In2AlSb3 (P3m1) by r2SCAN+rVV10 → computed minimum direct band gap 0.602 eV
rutile (TiO2) by HSE06 hybrid DFT → computed minimum direct band gap 3.257 eV; vs lab value: smallest direct gap 3.2 eV (rutile)
trigonal InGaP2 (P3m1, no. 156), +1.2% biaxial strain parallel to (0001) by GW (G0W0 from LDA) → computed minimum direct band gap 1.137 eV; vs lab value: unstrained Ga0.5In0.5P (alloy, F-43m): band gap 1.9 eV (298 K, direct, random alloy (disordered Ga/In))
4H-GeC, starting from P63mc structure 2 by r2SCAN meta-GGA → computed minimum direct band gap 3.511 eV
Ga2SbPSe6, sheet by HSE06 hybrid DFT → computed minimum direct band gap 1.758 eV
trigonal In2AlP2As (P3m1, no. 156), +1.5% biaxial strain parallel to (0001) by HSE06@PBE → computed minimum direct band gap 1.307 eV
orthorhombic CSi3O8 (Cmmm, no. 65) by GGA-PBE → computed minimum direct band gap 2.103 eV
orthorhombic SnO2 (Pbcn, no. 60), in the unit cell of PbO2 by HSE06 hybrid DFT → computed minimum direct band gap 1.310 eV; vs lab value: SnO2 (Pbcn): band gap 3.74 eV (film, optical transmission)
trigonal Ge2SbScTe5 (P3m1, no. 156), under uniaxial strain of +2% in the [1-100] direction by HSE06 hybrid DFT → computed minimum direct band gap 0.628 eV
In3AlGa2N6 (P31m), +3% uniaxial strain along [0001] by PBE0@PBE → computed minimum direct band gap 2.013 eV
trigonal Tl2Al2SSe3 (P3m1, no. 156) by PBEsol+D3 → computed minimum direct band gap 0.595 eV
monoclinic GeSi3O8 (C2/m, no. 12) by GGA-PBEsol → computed minimum direct band gap 3.863 eV